According to GGA-PBEsol, ScCuSi [P6̄2m, hexagonal] has a basal-plane resistivity due to electron-phonon scattering at 300 K of 36.36 μΩ cm, a c-axis resistivity due to electron-phonon scattering at 300 K of 16.76 μΩ cm, an electron-phonon coupling constant λ of 0.118 and an electron mean free path at 300 K of 16.16 nm.
At the r²SCAN level, LaRu₂Ga₃ [P6/mmm, hexagonal] shows a basal-plane resistivity due to electron-phonon scattering at 300 K of 84.28 μΩ cm, a c-axis resistivity due to electron-phonon scattering at 300 K of 29.46 μΩ cm, an electron-phonon coupling constant λ of 0.774 and an electron mean free path at 300 K of 3.666 nm.
At the r²SCAN level, YHfB4 [P6/mmm] shows a basal-plane resistivity due to electron-phonon scattering at 300 K of 7.432 μΩ cm, an electron-phonon coupling constant λ of 0.275 and an electron mean free path at 300 K of 16.73 nm.
At the r²SCAN level, Hf2ZrVN4 [P3m1] shows a basal-plane resistivity due to electron-phonon scattering at 300 K of 128.2 μΩ cm, a c-axis resistivity due to electron-phonon scattering at 300 K of 57.45 μΩ cm, an electron-phonon coupling constant λ of 0.817 and an electron mean free path at 300 K of 2.035 nm.
At the r²SCAN level, Ti₃C₂ [R3̄c, rhombohedral] shows a basal-plane resistivity due to electron-phonon scattering at 300 K of 56.00 μΩ cm, a c-axis resistivity due to electron-phonon scattering at 300 K of 85.31 μΩ cm, an electron-phonon coupling constant λ of 0.512 and an electron mean free path at 300 K of 2.862 nm.
At the r²SCAN level, NiGe [P4/nmm, tetragonal] shows a basal-plane resistivity due to electron-phonon scattering at 300 K of 12.76 μΩ cm, a c-axis resistivity due to electron-phonon scattering at 300 K of 7.683 μΩ cm, an electron-phonon coupling constant λ of 0.236 and an electron mean free path at 300 K of 13.63 nm. In experiments on NiGe (Pnma), the resistivity is 22 μΩ cm (film, 295 K) and the resistivity is 15 μΩ cm (film).
At the r²SCAN level, La₂Ru₂GeSi [P4mm, tetragonal] shows a basal-plane resistivity due to electron-phonon scattering at 300 K of 74.50 μΩ cm, a c-axis resistivity due to electron-phonon scattering at 300 K of 52.82 μΩ cm, an electron-phonon coupling constant λ of 0.605 and an electron mean free path at 300 K of 2.517 nm.
At the r²SCAN level, LaCd₂ [P6/mmm, hexagonal] shows a basal-plane resistivity due to electron-phonon scattering at 300 K of 66.23 μΩ cm, a c-axis resistivity due to electron-phonon scattering at 300 K of 40.62 μΩ cm, an electron-phonon coupling constant λ of 0.884 and an electron mean free path at 300 K of 2.767 nm.
At the r²SCAN level, YPdGe2 [R-3m] shows a basal-plane resistivity due to electron-phonon scattering at 300 K of 22.67 μΩ cm, a c-axis resistivity due to electron-phonon scattering at 300 K of 23.23 μΩ cm, an electron-phonon coupling constant λ of 0.353 and an electron mean free path at 300 K of 9.262 nm.
According to r²SCAN, Hf₂ZrNbN₄ [P6̄m2, hexagonal] has a basal-plane resistivity due to electron-phonon scattering at 300 K of 105.2 μΩ cm, a c-axis resistivity due to electron-phonon scattering at 300 K of 22.03 μΩ cm, an electron-phonon coupling constant λ of 0.710 and an electron mean free path at 300 K of 3.733 nm.
At the r²SCAN level, Hf₂CSb [P6₃/mmc, hexagonal] shows a basal-plane resistivity due to electron-phonon scattering at 300 K of 20.17 μΩ cm, a c-axis resistivity due to electron-phonon scattering at 300 K of 32.65 μΩ cm, an electron-phonon coupling constant λ of 0.538 and an electron mean free path at 300 K of 5.974 nm.
At the r²SCAN level, Ti₂AlN [R3̄m, rhombohedral] shows a basal-plane resistivity due to electron-phonon scattering at 300 K of 21.91 μΩ cm, a c-axis resistivity due to electron-phonon scattering at 300 K of 23.10 μΩ cm, an electron-phonon coupling constant λ of 0.313 and an electron mean free path at 300 K of 7.864 nm. As measured, Ti2AlN (211 MAX phase, P63/mmc) has a resistivity of 34.3 μΩ cm (300 K, sample b, residual resistivity ratio 2.8). As measured, Ti2AlN (MAX phase, P63/mmc) has a resistivity of 35.002 μΩ cm (polycrystal, conductivity of a pellet).
According to GGA-PBEsol, BaAu₂Ga [R3̄m, rhombohedral] (at the lattice parameters of BaCu₂Ga) has a basal-plane resistivity due to electron-phonon scattering at 300 K of 12.57 μΩ cm, a c-axis resistivity due to electron-phonon scattering at 300 K of 55.12 μΩ cm, an electron-phonon coupling constant λ of 0.521 and an electron mean free path at 300 K of 7.312 nm.
According to GGA-PBEsol, Ti₃N₂ [R3m, rhombohedral] (at the lattice parameters of Hf₃N₂) (remark: doubtful) has a basal-plane resistivity due to electron-phonon scattering at 300 K of 239.6 μΩ cm, a c-axis resistivity due to electron-phonon scattering at 300 K of 288.9 μΩ cm, an electron-phonon coupling constant λ of 1.332 and an electron mean free path at 300 K of 0.957 nm.
At the r²SCAN level, Zr3V3N4 [R32] (remark: doubtful) shows a basal-plane resistivity due to electron-phonon scattering at 300 K of 134.9 μΩ cm, a c-axis resistivity due to electron-phonon scattering at 300 K of 167.0 μΩ cm, an electron-phonon coupling constant λ of 1.234 and an electron mean free path at 300 K of 1.327 nm.
At the GGA-PBEsol level, TiHfZr2 [P4/mmm] (on the lattice of ScHfZr2) shows a basal-plane resistivity due to electron-phonon scattering at 300 K of 46.22 μΩ cm, a c-axis resistivity due to electron-phonon scattering at 300 K of 48.96 μΩ cm, an electron-phonon coupling constant λ of 1.517 and an electron mean free path at 300 K of 1.527 nm.
At the r²SCAN level, Sc₃Cu₄Si₂ [P6̄2m, hexagonal] shows a basal-plane resistivity due to electron-phonon scattering at 300 K of 26.58 μΩ cm, a c-axis resistivity due to electron-phonon scattering at 300 K of 14.35 μΩ cm, an electron-phonon coupling constant λ of 0.283 and an electron mean free path at 300 K of 7.338 nm.
At the GGA-PBEsol level, Ti₂In [P6₃/mmc, hexagonal] (remark: doubtful) shows a basal-plane resistivity due to electron-phonon scattering at 300 K of 146.2 μΩ cm, a c-axis resistivity due to electron-phonon scattering at 300 K of 44.69 μΩ cm, an electron-phonon coupling constant λ of 0.774 and an electron mean free path at 300 K of 1.445 nm.
According to GGA-PBEsol, Sr2PtCuAs2 [P-6m2] (remark: doubtful) has a basal-plane resistivity due to electron-phonon scattering at 300 K of 28.87 μΩ cm and an electron mean free path at 300 K of 6.801 nm.
According to r²SCAN, BaN₂ [I4/mmm, tetragonal] has a basal-plane resistivity due to electron-phonon scattering at 300 K of 21.61 μΩ cm, a c-axis resistivity due to electron-phonon scattering at 300 K of 10.10 μΩ cm, an electron-phonon coupling constant λ of 0.333 and an electron mean free path at 300 K of 7.786 nm.
According to r²SCAN, Sc₂InAlC [P4/mmm, tetragonal] has a basal-plane resistivity due to electron-phonon scattering at 300 K of 30.46 μΩ cm, a c-axis resistivity due to electron-phonon scattering at 300 K of 23.24 μΩ cm, an electron-phonon coupling constant λ of 0.119 and an electron mean free path at 300 K of 19.96 nm.
At the r²SCAN level, LaPtP [P6̄m2, hexagonal] shows a basal-plane resistivity due to electron-phonon scattering at 300 K of 62.14 μΩ cm, a c-axis resistivity due to electron-phonon scattering at 300 K of 82.74 μΩ cm, an electron-phonon coupling constant λ of 0.315 and an electron mean free path at 300 K of 5.960 nm.
At the GGA-PBEsol level, MgYAu₂ [P6₃/mmc, hexagonal] shows a basal-plane resistivity due to electron-phonon scattering at 300 K of 19.49 μΩ cm, a c-axis resistivity due to electron-phonon scattering at 300 K of 21.85 μΩ cm, an electron-phonon coupling constant λ of 0.428 and an electron mean free path at 300 K of 6.386 nm.
According to r²SCAN, BaSrCuGa [R3m, rhombohedral] (remark: doubtful) has a basal-plane resistivity due to electron-phonon scattering at 300 K of 68.35 μΩ cm, a c-axis resistivity due to electron-phonon scattering at 300 K of 297.8 μΩ cm, an electron-phonon coupling constant λ of 0.267 and an electron mean free path at 300 K of 6.208 nm.